Formula	Space group	System	Functional	Result	observed
NbWO$_{5}$	#107	at 1.5 GPa	GGA-PBEsol	change in volume -1.068 %	-
NiCrO$_{4}$ (nickel chromate)	#63	+1.6% biaxial strain in the (001) plane, other dimensions held	LDA	net magnetic moment 0.26 μB per atom	-
NiFe	#25	-	PET-OMat-S (machine-learned potential)	volume 11.2 Å³ per atom	NiFe (P4/mmm): volume = 11.49 Å³/atom (diffraction)
Ti$_{2}$AlSn	#194	-	GGA-PBEsol	formation energy -0.21 eV per atom	-
Be$_{3}$CdO$_{4}$	#6	+1.5% biaxial strain in the (001) plane	CHGNet 0.3.0 (machine-learned potential)	energy relative to the unstrained cell 3.049 meV/atom; mean in-plane stress, positive in tension 3.364 GPa	-
tetragonal rutile tin dioxide	-	-0.75% uniaxial strain along [001]	CHGNet 0.3.0+D3(BJ) (machine-learned potential)	energy relative to the unstrained cell 0.492 meV/atom; uniaxial stress, positive in tension -1.811 GPa	-
MoCu	#166	-	MACE-MPA-0 (machine-learned potential)	volume 14.1 Å³ per atom	-
CuInAsCl	#24	-	PET-OMat-S (machine-learned potential)	formation energy -0.32 eV per atom	-